spinel CdGa2O4 [Fd-3m], Zn substituting for Ga, 1 in 8 by DFT (LDA) -> total spin magnetic moment of the cell 1 Bohr magnetons, largest local magnetic moment (spin contribution) 0.132 Bohr magnetons
ScAlN2 [Cm], Mg substituting for Sc (site 3 of 3), 1 in 6 by DFT-PBE -> total spin magnetic moment of the cell 0.998 Bohr magnetons, largest local magnetic moment (spin contribution) 0.261 Bohr magnetons
ScGaAlN3 [P3m1], V_{Al}^{×} center (site 2 of 2), cell size N_atoms = 36 by DFT-PBE (remark: doubtful: the moment doesn't fit the electron count, so bands are partly filled on this k-mesh) -> total spin magnetic moment of the cell 2.749 Bohr magnetons, largest local magnetic moment (spin contribution) 0.340 Bohr magnetons
NbW2Si6 (1 0 0) [C2/m], 8.0 Å slab by DFT-PBE -> work function Φ 4.3 eV
ordered SnS1.5Se0.5 [Pmc21], atomically thin sheet, N = 2 layers by revTPSS (remark: doubtful) -> ionization potential (IP) 6.5 eV
GaTeCl [Pnnm], atomically thin sheet, N = 3 layers by PET-MAD-S 1.6+D3(BJ) (machine-learned potential) -> cleavage energy E_cl 0.2 J/m²
ordered W0.5Mo0.5N [P63/mmc], Ti_{W} center, sublattice concentration 1/8 by WC (remark: doubtful: it includes the strain energy of another functional's geometry) -> ΔE_sub -3.6 eV
delafossite CuRhO2 [R-3m], under +3% of biaxial strain in the (0001) plane by DFT-PBEsol -> cell length a 3.163 angstrom, unit-cell parameter c 16.55 angstrom [experimental value: unstrained CuRhO2 (R-3m): a = 3.075, c = 17.165 Å (diffraction)]
CdI2-type magnesium chloride, +1% biaxial strain in the (0001) plane by DFT (LDA) -> calculated largest eigenvalue gap in the neighborhood of the Fermi level 4.676 eV, calculated energy gap between occupied and unoccupied states 4.676 eV [experimental value: unstrained MgCl2 (R-3m): band gap = 9.2 eV]
CoCu (11-20) [R-3m], 6.2 Å slab by MEAM (force field) -> γ_surf 1.7 J/m²
Cu2Al3, thin film exposing the (010) face, ~9 Å thick ({331} of the parent cubic lattice) by DFT-PBE -> near-Fermi-level density of states (DOS, window half-width ≈ 0.2 eV) 0.364 states/eV per atom
SrAlGe, thin film exposing the (11-20) face, thickness ≈ 11 Å, indices referred to the ordered cell, Zn substituted for the outermost Al by DFT-PBEsol -> near-Fermi-level density of states (DOS, window half-width ≈ 0.2 eV) 0.446 states/eV per atom